DFT results

PBE0@PBE run on MgO4Zn3 [Pm, #6], biaxial ε_∥ = +1.5%, (010) plane finished: theoretical minimum direct band gap = 3.589 eV [experiment: MgO4Zn3 (alloy, P63mc): band gap 3.83 eV (film, optical absorption)]
GGA-PBE run on NbSi3C2Ge2 [P3m1] finished: DOS near E_F (about ±0.4 eV) = 0.385 states/eV per atom
MACE-MPA-0 (machine-learned potential) run on AlAsInSb [P-4m2, #115] finished: frequency of the lowest Γ-point optical mode (negative values denote imaginary frequencies) = 47.12 cm^-1
GGA-PBEsol run on Ge5N8Sn [Pm, #6], biaxial ε_∥ = +2.4%, (001) plane finished: distance from nitrogen to the furthest atom in its first coordination sphere = 2.032 Å, strain along the (001) plane normal = -1.949 %
GGA-PBEsol run on Ge5N8Si [Pm, #6], biaxial ε_∥ = +1%, (100) plane finished: distance from nitrogen to the furthest atom in its first coordination sphere = 1.880 Å, strain along the (100) plane normal = -0.841 %
SCAN run on AgAl3Cu [Cm, #8] finished: DOS near E_F (about ±0.2 eV) = 0.306 states/eV per atom
GGA-PBEsol run on L10 MnGa [P4/mmm] finished: DOS near E_F (about ±0.2 eV) = 0.488 states/eV per atom, ⟨v_F⟩ = 5.059 10⁵ m/s, spin polarisation near the Fermi level = -29.98 %, highest spin moment of any atom = 2.487 μB
MACE-MPA-0 (machine-learned potential) run on C2InMn6Zn [P4/mmm, #123] (remark: without LO-TO splitting) finished: highest Γ-point phonon frequency = 568 cm^-1
rev-vdW-DF2 run on Pb4S3Se, sheet finished: theoretical E_gap = 0.95 eV
vdW-DF-cx run on MoSSe, sheet, isotropic in-plane strain of +3% finished: hole eff. mass (directional harmonic avg.) = 1.875 mₑ, energy difference ΔE with respect to the unstrained lattice = 25.35 meV/atom, average in-plane stress (tensile positive) = 4.208 N/m
GFN1-xTB (tight binding) run on C6Si5Ta [P3m1, #156] finished: cell volume per atom = 11.7 A^3/atom
r²SCAN+rVV10+SOC run on F2I2NaY [R3m, #160] (remark: doubtful: it includes the strain energy of another functional's geometry) finished: E_form = -2.67 eV per atom
PBE+SOC run on F2INa [R-3m, #166] finished: cell volume per atom = 23.8 A^3/atom
PBE+D3 run on Cd5Te8Zn3 [Cm, #8] finished: cell volume per atom = 32.7 A^3/atom
GGA-PBEsol run on anti-K2NiF4-type Bi2Ca4O finished: cell volume per atom = 25.8 A^3/atom
r2SCAN meta-GGA run on delta-MoN [P6_3mc, #186], under +6.75% shear between [0001] and [1-100] (remark: doubtful: the cells may differ in a second way, such as a distortion that only some of them made, so their differences needn't come from the stated change) finished: DOS near E_F (about ±0.4 eV) = 0.397 states/eV per atom